Ca2CuZn2P3 (P63/mmc): calculated and measured properties

Volume
- calculated, GGA-PBE: 19.05 Å³/atom
- calculated, HSEsol: 18.42 Å³/atom
- calculated, r²SCANh: 18.75 Å³/atom
- calculated, r²SCAN+rVV10: 18.52 Å³/atom
- calculated, r²SCAN: 18.72 Å³/atom
- calculated, HSE: 19 Å³/atom
- lab: 19.04 Å³/atom (diffraction)